Simulation summary

Formula; Space group; System; Theory; Remark; Result; measured
SnS; No. 62; biaxial ε∥ = -2.4%, (010) plane; DFT-PBEsol; -; "longest center-to-vertex distance in the Sn coordination polyhedron 2.687 Å; (010) out-of-plane strain 1.622 %"; -
ZrSn2S6; P-3m1; at 3 GPa; rev-vdW-DF2; -; "lattice parameter a 3.633 Å; lattice constant c 16.64 Å; D_calc 4.549 g/cm3; average nearest-neighbor distance 2.565 Å; mean distance d_avg of the 6 nearest atoms from the Zr site 2.555 Å"; -
CuLaOSe; No. 129; uniaxial [100] strain of -1%; DFT-PBEsol; -; "E_strain 0.812 meV/atom; uniaxial tensile stress (negative in compression) -1.423 GPa"; -
Sn2GeSe6; -; 2D sheet; DFT (LDA); -; calculated smallest valence-to-conduction band gap at the same k-point 0.780 eV; -
Sc6FeTe2; P-62m; -; DFT-PBEsol; -; V/N 20.9 Å³/atom; -
ZrO2; Pnma; -; SevenNet-0 (machine-learned potential); -; V/N 22.1 Å³/atom; ZrO2 (P21/c): volume = 11.73 Å³/atom (298 K, diffraction)
MnAgKS2; No. 119; -; DFT-PBEsol; not the ground state; Debye temperature from elastic constants 217.2 K; -
TaPb2YO6; No. 38; uniaxial [010] strain of +3%; PET-OMAD-S (machine-learned potential); -; "E_strain 4.899 meV/atom; uniaxial tensile stress (negative in compression) 3.366 GPa"; -